Task: estimate the revPBE result for magnetoplumbite (lead hexaferrite).
Answer: calculated minimum direct band gap 0.42 eV

Q: What does AM05 give for Cs₂Hg₃I₈ (Cm) (remark: it relaxed far from the starting structure)?
A: The calculated band gap Eg is 1.95 eV.

Task: estimate the r²SCAN result for MnGa₄ (Im3̄m).
Answer: μ_spin(Mn) 1.90 μB
As measured, it has an ordered moment of 0.8 μB (cubic PtHg4 type, for Mn, 1.5 K, neutron powder diffraction).

Task: estimate the PBE0 result for ilmenite nickel titanium oxide (remark: in its own antiferromagnetic order).
Answer: net magnetization 0.00 μB per atom
Experimentally, NiTiO3 (R-3) has a saturation moment per atom of 0.446 μB (in a saturating field, 1.5 K, pulsed-field magnetisation).

Task: estimate the revPBE+D3 result for 1T-vanadium dichloride (remark: in its own antiferromagnetic order).
Answer: net magnetization 0.00 μB per atom

Task: estimate the RPA result for RhGe (Pnma) (on the r2SCAN structure).
Answer: formation energy -0.53 eV atom⁻¹
Experimentally, it has a formation enthalpy of -113.8 kJ/mol (direct synthesis calorimetry).

Task: estimate the GGA-PBE result for chromium monosulfide (C2/c).
Answer: cell volume per atom 15.2 Å3/atom
In experiments on CrS (P63/mmc), the volume is 14.81 Å³/atom (diffraction).

Task: estimate the G0W0@r2SCAN result for huanzalaite (magnesium tungsten oxide) (at the r2SCAN geometry).
Answer: calculated minimum direct band gap 5.52 eV
Experimentally, it has a band gap of 4.95 eV (77 K, excitation threshold of thermally stimulated luminescence).

Task: estimate the r2SCAN+D3 result for YbVO4 (I41/amd).
Answer: μ_spin(Yb) 0.96 μB

Task: estimate the vdW-DF-cx result for Ca2Fe2O5 (Pnma).
Answer: bulk modulus B 129 GPa

Q: What does BEEF-vdW give for orthorhombic perovskite terbium scandate?
A: The formation energy is -3.58 eV atom⁻¹.

Q: What does LDA give for LiCa₃OsO₆ (R3̄c)?
A: The longitudinal sound speed cl is 6.22 km/s, the transverse elastic wave velocity is 3.47 km/s and the Debye temperature TD is 511 K.